Calculated properties

GeSc2Te4 (space group I-4) was studied in vdW-DF-cx, where its calculated energy gap equals 0.48 eV. the In1 Ni1 Sc2 (110) surface (space group P4/mmm, tetragonal) (thickness t = 11.2 Å) was studied in r2SCAN meta-GGA, where its calculated energy gap equals 0.00 eV. Within GGA-PBEsol, the Bi1 In3 Te1 (010) surface (space group P2_1/m, monoclinic) (thickness t = 4.7 Å) is found to have a calculated energy gap of 0.00 eV. the Ga1 Ni1 Yb1 (001) surface (space group Pnma, orthorhombic) (thickness t = 7.3 Å) was studied in SOGGA (remark: 4f levels left out), where its calculated energy gap equals 0.00 eV. the Hg1 Rb1 Sb1 Se3 (001) surface (space group P2_1/c, monoclinic) (thickness t = 8.4 Å) was studied in HISS, where its calculated energy gap equals 2.56 eV. Experimentally, bulk Hg1 Rb1 Sb1 Se3 (P21/c) has an optical gap of 1.7 eV (roughly, at an unstated temperature, by diffuse reflectance). Mg2BeS2Se (space group I4mm) was studied in HSE06 hybrid DFT, where its calculated energy gap equals 2.72 eV. Within HSE06+D3, I1 Si2 Te2 (space group P-1, triclinic) (remark: doubtful: the cells may differ in a second way, such as a distortion that only some of them made, so their differences needn't come from the stated change) is found to have a calculated energy gap of 2.03 eV. Within HSE06 hybrid DFT, the (100) surface of CdHgS2 (space group Pna21) (3.6 Å film) is found to have a calculated energy gap of 2.29 eV. Ag1 Ga1 S3 Zn1 (space group Cm, monoclinic) was studied in HSE06 hybrid DFT, where its calculated energy gap equals 1.88 eV. Within r2SCAN meta-GGA, Br6 Cs1 Mn1 Sc1 (space group P312, trigonal) is found to have a calculated energy gap of 2.78 eV. Within rMS-RPBEl, Zn2GaNO2 (space group Cmc21) is found to have a calculated energy gap of 1.23 eV. A two-dimensional (2D) nanosheet of Pt2 S1 Se2 Te1 (space group P2_1, monoclinic) (4-layer-thick film) was studied in rVV10, where its calculated energy gap equals 0.23 eV. The (100) surface of In4AlAs5 (space group I-4) (9.5 Å film) was studied in GGA-PBEsol, where its calculated energy gap equals 0.75 eV. Ti4 W1 (space group P2_1/m, monoclinic) was studied in HSE06 hybrid DFT, where its calculated energy gap equals 0.00 eV. The (110) surface of HfCu2 (space group I4/mmm) (4.6 Å film) was studied in v2-sregTM, where its calculated energy gap equals 0.00 eV. Within HSE12s, the Fe1 Ir2 (001) surface (space group C2/m, monoclinic) (thickness t = 12.1 Å) (remark: not the ground state) is found to have a calculated energy gap of 0.00 eV.